DFT results

According to DFT (PBEsol), the (010) facet of monoclinic Sr6GeN2 in C2/m (t_film = 5.3 Å) has a work function Φ of 2.5 eV. At the LAK level, monoclinic ordered PbHf2.5Zr0.5O7 in Pm shows a calculated bandgap of 3.6 eV. At the DFT (r2SCAN) level, monoclinic ordered Zr0.75Ti0.25Te3 in Cm (remark: doubtful: it includes the strain energy of another functional's geometry) shows a ΔH_f of -0.8 eV per atom. At the DFT (PBEsol) level, a neutral niobium antisite on the titanium site (Nb_{Ti}) in cubic TiNbMo2 in F-43m (32-atom supercell, referenced to the pure elements) shows a ΔE_f of -0.1 eV. At the DFT (PBEsol) level, a cadmium substitutional on aluminum (Cd_{Al}) (site 2 of 4) in monoclinic Mo3Al8 in C2/m (1 of 24 replaced) shows a ΔE_sub of 1.4 eV. At the TASK level, a free-standing 2D crystal of monoclinic Sb2SeTe2 in P2_1/m (1 monolayer) shows a calculated minimum direct band gap of 1.337 eV. Experimentally, bulk Sb2SeTe2 (R-3m) has a band gap of 0.34 eV (296 K, optical transmission). According to DFT (r2SCAN), the (100) facet of orthorhombic Pt2PdB in Cmcm (t_film = 8.4 Å) has a specific surface energy of 1.7 J/m². According to DFT (r2SCAN), the (100) facet of monoclinic AuInTe2 in P2_1 (t_film = 6.8 Å) has an E_vac − E_CBM of 4.3 eV. According to r²SCAN+SOC, a neutral Hf vacancy in HfTi4C2N3 in R3m (40-atom cell) has a DOS near E_F (about ±0.4 eV) of 0.267 states/eV per atom. According to HISS, the (010) facet of monoclinic SrAuBiSe3 in P2_1/m (t_film = 12.2 Å) has an E_vac − E_CBM of 4.1 eV. According to r²SCAN-L, tetragonal TaIr2Ga in I4/mmm has a ΔH_f of -0.6 eV per atom. According to vdW-DF-cx, Mo substituting for Nb in WC-type NbN in P-6m2 (5.56% Mo) has a DOS near E_F (about ±0.4 eV) of 0.105 states/eV per atom.